Calculated properties

| Formula | Symmetry | Case | Method | Remark | Result | lab value |
|---|---|---|---|---|---|---|
| KMoPO5Cl | P4/nmm, No. 129 | - | r²SCAN | - | a 6.457 Å; c 7.340 Å | a = 6.436, c = 7.271 Å (tetragonal, 293 K, single crystal XRD) |
| WPd2 intermetallic | Immm, No. 71 | (100) facet, 4.1 Å film | DFT-LDA | doubtful: it includes the strain energy of another functional's geometry | E_surf 3.00 J m⁻² | - |
| Ti5V3C2N2 (010) | Cm, No. 8 | 3.4 Å film | DFT-LDA | doubtful: it includes the strain energy of another functional's geometry | E_surf 2.92 J m⁻² | - |
| In6N2PAs3 | P1 | neutral P-on-As antisite (site 2 of 3), 24-atom cell, from the pure elements | MACE-MPA-0 (machine-learned potential) | - | ΔE_f 0.05 eV | - |